Within PBE0, Ge2ScGaS5 [No. 156] is found to have a calculated band gap of 1.08 eV.
cubic SrTiO3 [No. 221] (+0.8% uniaxial strain along [111]) was studied in PW91, where its calculated band gap equals 1.86 eV. Experiment gives unstrained SrTiO3 (Pm-3m) a band gap of 3.2 eV (powder, photoelectrochemical photocurrent spectrum).
B2NP [No. 8] was studied in HSEsol, where its calculated band gap equals 0.77 eV.
RuCoNiSi6 [No. 107] (at 4.5 GPa) was studied in PBEsol, where its calculated band gap equals 0.00 eV.
NiAuSn6Bi2 [C2] was studied in AM05, where its calculated band gap equals 0.00 eV.
Within LDA, GeSnO2 [No. 129] (at 2 GPa) (remark: doubtful: the gap is so narrow that the bands may be crossed or inverted) is found to have a calculated band gap of 0.07 eV.
In4P2AsSb [No. 160] (+1.6% biaxial strain in the (0001) plane) was studied in BLYP, where its calculated band gap equals 0.00 eV.
W3NbGeSi7 [No. 8] was studied in PBEsol, where its calculated band gap equals 0.00 eV.
Within GFN1-xTB (tight binding), w-BN [P63mc] (-0.8% uniaxial strain along [11-20]) is found to have a calculated band gap of 9.62 eV. As measured, unstrained BN (phase not stated) has a band gap of 5.8 eV (298 K).
Within HSE06@PBE, Ca3PSb [No. 25] is found to have a calculated band gap of 0.99 eV.
Within PBE, a sheet of Mo4STe7 is found to have a calculated band gap of 0.00 eV.
A two-dimensional (2D) nanosheet of Sb2SeTe2 was studied in HSE06@PBE, where its calculated band gap equals 1.21 eV.
Within PBE+D3(BJ), Al3GaO6 [R3] is found to have a calculated band gap of 4.87 eV. When Al3GaO6 (alloy, R-3c) is measured, the band gap is 7.88 eV (film, XPS energy-loss onset).
Mg3ZnO4 [No. 221] (-1.2% uniaxial strain along [111]) was studied in GW (G0W0 from PBE), where its calculated band gap equals 4.51 eV.
Within PBE, Au4In7Sb [No. 160] is found to have a calculated band gap of 0.00 eV.
L10 FeNi [P4/mmm] was studied in LDA (VWN), where its calculated band gap equals 0.00 eV.
Within revPBE, MgZnTi2O6 [No. 8] is found to have a calculated band gap of 3.20 eV.
Within PBE0, Pb2ZrTiO6 [No. 225] is found to have a calculated band gap of 4.53 eV.
Within HSE06, cubic GeTe is found to have a calculated band gap of 0.74 eV. Measurements on GeTe (amorphous) find an optical gap of 0.7 eV (amorphous).
Zn4Te3S [Cm] was studied in PBEsol, where its calculated band gap equals 0.63 eV.
Ga3PAs2 [No. 186] was studied in RPBE, where its calculated band gap equals 0.94 eV.
Within PBE+D4, Cd6SSe5 [P3m1] (+2.25% shear strain between [0001] and [11-20]) is found to have a calculated band gap of 0.60 eV.
Within HSE06, ScAlN2 [P4/mmm] is found to have a calculated band gap of 1.83 eV.
GeSn2N4 [No. 11] (at 5 GPa) was studied in PBE, where its calculated band gap equals 0.82 eV.